Simulation summary

Calculations on HfZrSiO6 (P3m1) with DFT-PBE yield a mean atomic volume of 10.1 Å³ per atom.

Calculations on NiPd (R-3m) with DFT-PBE yield a total magnetic moment per atom of 0.50 μB/atom.

Calculations on Mn3SnC (Pm-3m) with DFT-r2SCAN yield an average DOS within approximately ±0.2 eV of the Fermi level of 0.578 states/eV per atom, a spin polarization near EF of -16.12 % and a maximum site-projected spin moment of 3.600 μ_B. Measurements on Mn3SnC (Pm-3m) find an ordered moment of 2.4 μB (cubic antiperovskite, powder, for Mn, neutron diffraction).

Calculations on a nanosheet of PbTiCl3I3 (both in-plane lattice constants changed by +0.8%) with DFT-PBEsol yield an IP of 6.42 eV.

Calculations on SrFe3Ge (P4/nmm) with DFT-PBE yield a mean atomic volume of 17.6 Å³ per atom.

With DFT-PBEsol, we obtain for rock salt HfN (Fm-3m) an average DOS within approximately ±0.2 eV of the Fermi level of 0.300 states/eV per atom and a mean Fermi velocity ⟨vF⟩ of 10.97 10⁵ m/s.

Calculations on B2 MgAg (Pm-3m) with DFT-PBE yield a unit-cell edge length a of 3.333 angstrom, a mass per unit volume of 5.929 g/cm^3 and a mean nearest-neighbour (NN) spacing of 2.886 angstrom. Experiment gives it a = 3.32 Å (B2) and a density of 6.111 g/cm³ (beta', single crystal, 77 K).

Calculations on Ti2TaMoSi4 (Pmm2) with SevenNet-l3i5 (machine-learned potential) yield a bulk modulus of 140 GPa.

Calculations on BaTbCr2O6 (P-1) with PBE+U yield a mean atomic volume of 12.0 Å³ per atom.

With DFT-PBEsol, we obtain for ordered Hg0.4Cd0.6S0.8Se0.2 (R3m) a mean atomic volume of 25.8 Å³ per atom.

Calculations on NbRu (P4/mmm) (+3.6% [110]/[001] shear strain) with DFT-r2SCAN yield an average DOS within approximately ±0.2 eV of the Fermi level of 1.112 states/eV per atom, a mean Fermi velocity ⟨vF⟩ of 4.734 10⁵ m/s, an energy difference ΔE with respect to the unstrained lattice of 3.338 meV/atom and a shearing stress of 1.863 GPa.

With PET-MAD-S 1.6 (machine-learned potential), we obtain for BiAlO3 (R3m) a mean atomic volume of 11.2 Å³ per atom.